DFT results

crystal; space group; case; method; mean atomic volume [Å3/atom]; lab value
monoclinic Pb1 Se6 Sn5; C2/m; -; DFT (PBEsol); 26.6; -
YHf2N3; P-3m1; -; DFT-LDA; 12.0; -
Al5NAs4; Imm2; -; vdW-DF-C09; 20.2; -
monoclinic I4 In2 Sr1; C2/m; external pressure of 2 GPa; r2SCAN meta-GGA; 38.8; -
triclinic ordered AgZnAl0.5Ga0.5S3; P1; -; r2SCAN+D4; 20.5; -
cubic Hf3 N1 Ta1; Pm-3m; -; HSE06 hybrid DFT; 17.6; -
orthorhombic Cu2 S2 Sn1 Te2 Zn1; Fmm2; external pressure of 4 GPa; r2SCAN meta-GGA; 22.7; -
Li2Hg2PSb; R3m; -; r2SCAN meta-GGA; 22.0; -
cubic Ga1 H4 Rb1; F-43m; -; DFT-LDA; 15.5; -
rhombohedral Co3 Ga1 Sc2; R-3m; -; DFT-LDA; 13.2; -
YAg2In; Fm-3m; -; SevenNet-l3i5 (machine-learned potential); 21.6; volume = 20.66 Å³/atom (diffraction)
monoclinic Cu2 S2 Si1 Te2 Zn1; C2; -; vdW-DF-C09; 21.7; -